Simulation summary

Co2NiPt [Cmmm]
functional: GGA-PBE
net magnetic moment: 1.13 μB/atom

GeSi3O8 [Cmmm], +3% biaxial strain in the (010) plane
functional: r2SCAN meta-GGA
computed smallest direct gap: 3.630 eV

NbSe2, sheet, +2% uniaxial strain along a shortest lattice vector
functional: PET-OMAD-S (machine-learned potential)
energy relative to the unstrained cell: 2.291 meV/atom
uniaxial stress, positive in tension: 1.111 N/m

CCaN2 [R-3m], uniaxial ε_[11-20] = +2.4%, ε⊥ = 0
functional: SCAN
mean electron effective mass: 0.59 m_e

AlCoNi [Cm], under biaxial strain of +1% in the (001) plane
functional: DFT-LDA
density of states within about 0.2 eV of the Fermi level: 1.020 states/eV per atom
spin polarisation near the Fermi level: -18.75 %
largest spin moment on one atom: 0.412 μB

w-BN [P63mc]
functional: DFT-LDA
computed band gap: 4.99 eV
experiment: BN (phase not stated): band gap = 6.0 eV

NiPdTe4 [P2/m]
functional: PBE+D3(BJ)
lattice constant a: 5.073 Å
lattice constant b: 3.930 Å
lattice constant c: 6.871 Å
density: 8.189 g/cm³
mean distance to the nearest neighbour: 2.605 Å
β of the conventional cell: 90.25 °

MoSSe [P-6m2]
functional: HSE06@PBE
computed band gap: 1.20 eV
experiment: MoSSe (Janus 1H monolayer, P3m1): optical gap = 1.75 eV (monolayer, 77 K, photoluminescence)

cubic BaO3Zr [Pm-3m], (001)-plane biaxial strain: +3%, cell clamped out of plane
functional: RPBE
mean electron effective mass: 0.56 m_e

NbNiSi4 [F222]
functional: GGA-PBE
density of states within about 0.2 eV of the Fermi level: 0.704 states/eV per atom

Pb4SSe3 [Pm], at 2 GPa
functional: rev-vdW-DF2
density: 8.244 g/cm³
mean distance to the nearest neighbour: 3.001 Å
mean distance from the Pb site to its 3 nearest neighbours: 3.012 Å

wurtzite BP, +1.5% uniaxial strain parallel to [11-20]
functional: MACE-MPA-0 (machine-learned potential)
volume: 11.9 Å³/atom
experiment: unstrained BP (F-43m): volume = 11.68 Å³/atom (diffraction)

Co2O4Tc [Imma]
functional: r2SCAN meta-GGA
largest spin moment on one atom: 2.680 μB

AsIn2P [P3m1]
functional: GGA-PBE
formation energy: -0.24 eV/atom

BaMgSe2 [R-3m], at 4 GPa
functional: GGA-PBE
remark: without LO-TO splitting
highest zone-center phonon frequency: 247 cm-1

BaO6SrZr2 [P4/mmm], cell parameters taken from SrPbZr2O6
functional: r2SCAN meta-GGA
mean distance to the nearest neighbour: 2.239 Å
mean distance from the Ba site to its 12 nearest neighbours: 2.963 Å

Cl6GaSc [R3]
functional: PET-OMat-S+D3(BJ) (machine-learned potential)
formation energy: -1.88 eV/atom

orthorhombic tridymite (SiO2) [C2221], +1.2% biaxial strain in the (001) plane
functional: HSE06@PBE
computed smallest direct gap: 7.298 eV
experiment: unstrained SiO2 (P42/mnm): optical gap = 8.75 eV (single crystal, 290 K, optical absorption threshold)

Pb2ZrTiO6 [P4/mmm], started as P4/mmm
functional: MACE-MPA-0 (machine-learned potential)
bulk modulus: 166 GPa
experiment: PbZr0.5Ti0.5O3 (alloy): bulk modulus = 76 GPa (ceramic, sample possibly porous)

Al [Fm-3m]
functional: GGA-PBE
density of states within about 0.2 eV of the Fermi level: 0.395 states/eV per atom
mean Fermi velocity: 15.06 10⁵ m/s
shear modulus (Hill average): 31.54 GPa
Young's modulus (Hill average): 83.44 GPa
elastic constant C11: 114.4 GPa
elastic constant C12: 60.46 GPa
experiment: shear modulus = 27.2 GPa (A1 (fcc), polycrystal), Young's modulus = 70.6 GPa, C11 = 108 GPa (fcc), C12 = 62.2 GPa (fcc, single crystal, 298 K)

CuS2Sb [C2/m]
functional: PET-MAD-S 1.6 (machine-learned potential)
shear modulus (Hill average): 15.85 GPa
Young's modulus (Hill average): 44.07 GPa
Poisson's ratio (Hill average): 0.390
longitudinal speed of sound in a polycrystal: 4.008 km/s
transverse speed of sound in a polycrystal: 1.701 km/s
elastic Debye temperature: 214.9 K
experiment: CuS2Sb (Pnma): longitudinal speed of sound = 3.13 km/s (single crystal, ultrasound)

HfTi2VN4 [P2/m]
functional: DFT-LDA
computed band gap: 0.00 eV

CdZn3Se4 [P-43m], +0.8% biaxial strain in the (001) plane
functional: GGA-PBEsol
density: 5.423 g/cm³
mean distance to the nearest neighbour: 2.477 Å
shortest distance from Cd to its first shell of neighbours: 2.609 Å
longest distance from Cd to its first shell of neighbours: 2.609 Å
strain normal to the (001) plane: -1.020 %

MoN8Nb7 [P2/m]
functional: GGA-PBEsol
density of states within about 0.4 eV of the Fermi level: 0.490 states/eV per atom